Pb2SiC (Cm) was studied in r²SCAN, where its formation enthalpy equals 0.64 eV/atom.
TaAl3 (Imm2, orthorhombic) was studied in r²SCAN, where its density of states within about 0.2 eV of the Fermi energy equals 0.355 states/eV per atom and its ⟨vF⟩ equals 7.138 10⁵ m/s.
PtNiGe (I-4m2, tetragonal) (-2.25% biaxial strain in the (001) plane) was studied in PBEsol, where its calculated electronic band gap equals 0.00 eV.
Ru5Ni3 (Pmm2, orthorhombic) was studied in PET-OMat-S (machine-learned potential) (remark: without LO-TO splitting), where its top zone-centre optical mode equals 262 cm-1.
Experiment gives LuTaO4 (P2/c) a volume of 11.92 Å³/atom (diffraction). Within LDA, LuTaO4 (Pc, monoclinic) is found to have an average volume per atom of 11.6 Å³ per atom.
Ge5C7 (Cm, monoclinic) (-2.25% biaxial strain in the (010) plane) was studied in r²SCAN, where its average volume per atom equals 11.9 Å³ per atom.
Within PBE, Ag8Cu7Al (P3m1, trigonal) (-0.75% uniaxial strain along [11-20]) is found to have a lattice constant a of 2.821 Å, a cell parameter along the c axis of 35.63 Å, a D_calc of 9.074 g/cm3, an average nearest-neighbour interatomic distance of 2.688 Å, a shortest Al–X distance (X in the first shell) of 2.553 Å and a longest Al bond length in the first coordination shell of 2.821 Å.
Within SevenNet-0+D3(BJ) (machine-learned potential), WMoS2Te2 (P3m1) (+0.75% biaxial strain in the (0001) plane) is found to have an average volume per atom of 20.4 Å³ per atom.
Within PBEsol, Fe2PtPdNi4 (Amm2, orthorhombic) (-1.5% uniaxial strain along [001]) is found to have an average volume per atom of 11.8 Å³ per atom.
Within PBE, TaNb5N6 (Cm, monoclinic) (+1.5% biaxial strain in the (001) plane) is found to have an average volume per atom of 10.9 Å³ per atom.
As measured, unstrained InAs (F-43m) has a density of 5.655 g/cm³ (single crystal, 293 K). As measured, unstrained InAs (wurtzite, P63mc) has a = 4.274 Å. wurtzite InAs (P63mc) (-1.2% biaxial strain in the (11-20) plane) was studied in LDA, where its lattice constant a equals 4.231 Å, its cell parameter along the c axis equals 6.917 Å, its D_calc equals 5.811 g/cm3, its average nearest-neighbour interatomic distance equals 2.597 Å, its shortest In–X distance (X in the first shell) equals 2.597 Å and its longest In bond length in the first coordination shell equals 2.605 Å.
HfWTe8 (P422) was studied in MACE-MPA-0 (machine-learned potential), where its min. optical phonon freq. at Γ (imag. as negative) equals 37.80 cm-1.
Within PBE, Ta3O2 (Aem2, orthorhombic) is found to have a density of states within about 0.4 eV of the Fermi energy of 0.178 states/eV per atom.
ordered KMnP0.5As0.5 (P4mm, tetragonal) was studied in PBE, where its D_calc equals 2.816 g/cm3, its average nearest-neighbour interatomic distance equals 2.717 Å, its lattice constant a equals 4.063 Å, its cell parameter along the c axis equals 10.50 Å and its average K-site bond length (13 nearest neighbors) equals 3.722 Å.
Within PBE, ordered Sr0.5Ba0.5HfO3 (P4/mmm, tetragonal) is found to have a calculated smallest direct gap of 3.901 eV.
Within r²SCAN, ZrSi2O6 (C222) (+3.6% biaxial strain in the (001) plane) is found to have an energy relative to the unstrained structure of 13.67 meV atom⁻¹ and an average in-plane stress (tensile positive) of 3.683 GPa.
SbBAs2 (P3m1, trigonal) was studied in SCAN, where its density of states within about 0.4 eV of the Fermi energy equals 0.267 states/eV per atom.
Within PBE, TiSiO4 (P2) is found to have an average volume per atom of 16.7 Å³ per atom.
ordered In0.5Ga0.5Se (R3m, rhombohedral) was studied in MACE-MPA-0+D3(BJ) (machine-learned potential), where its formation enthalpy equals -0.54 eV/atom.
Within r²SCAN, GaLu3O6 (R3) is found to have an average volume per atom of 12.5 Å³ per atom.
Measurements on SrBiS2F (P4/nmm) find a = 4.08, c = 13.754 Å (tetragonal layered, single crystal, 293 K, single-crystal XRD). Within PBE+D3(BJ), SrBiS2F (P4/nmm, tetragonal) is found to have a lattice constant a of 4.022 Å, a cell parameter along the c axis of 13.93 Å, a D_calc of 5.598 g/cm3 and an average nearest-neighbour interatomic distance of 2.564 Å.
ordered GaTe0.25Se0.25S0.5 (P3m1, trigonal) was studied in PBE+D3(BJ), where its min. optical phonon freq. at Γ (imag. as negative) equals 21.70 cm-1.
PbAl2TiO6 (R32) (at 6 GPa) was studied in r²SCAN, where its direction-averaged hole mass mh (harmonic mean) equals 1.469 m_0.
Measurements on SnS2 (P-3m1) find a band gap of 2.2 eV (CdI2 type, berndtite). 2H-SnS2 (P-3m1) was studied in HSE06@PBE, where its calculated electronic band gap equals 2.06 eV.
Within r²SCAN, AlP (P-6m2, hexagonal) is found to have a density of states within about 0.2 eV of the Fermi energy of 0.273 states/eV per atom, a ⟨vF⟩ of 12.33 10⁵ m/s and a relative energy vs. the wurtzite polymorph of 606.4 meV atom⁻¹.
MgHg2Te3 (P3m1, trigonal) was studied in PBEsol, where its calculated smallest direct gap equals 0.282 eV.
Within SevenNet-0 (machine-learned potential), ordered Mg0.25Cd0.25Zn0.5S (Cm, monoclinic) is found to have a formation enthalpy of -0.90 eV/atom.
Mg6CdZnO8 (P4/mmm) (+1.5% biaxial strain in the (001) plane) was studied in PBE, where its calculated electronic band gap equals 1.38 eV.
Within PBE, a freestanding sheet of TaWS4 (-3% biaxial strain in its plane) is found to have a vacuum work function of 5.77 eV.
ScZnTlC2 (P-4m2) (on the lattice of ScZnInC2) was studied in PBEsol (remark: doubtful), where its density of states within about 0.2 eV of the Fermi energy equals 0.112 states/eV per atom.
Within PBE+D3(BJ), CdMgCl4 (C2/m) (remark: without LO-TO splitting) is found to have a top zone-centre optical mode of 295 cm-1.
B2 ScPt (Pm-3m, cubic) was studied in PBEsol, where its density of states within about 0.2 eV of the Fermi energy equals 0.586 states/eV per atom, its ⟨vF⟩ equals 7.666 10⁵ m/s, its shear modulus (VRH average) equals 44.72 GPa, its Young's modulus (Voigt–Reuss–Hill average) equals 122.1 GPa, its elastic stiffness coefficient c11 equals 190.5 GPa and its elastic stiffness coefficient c12 equals 131.1 GPa.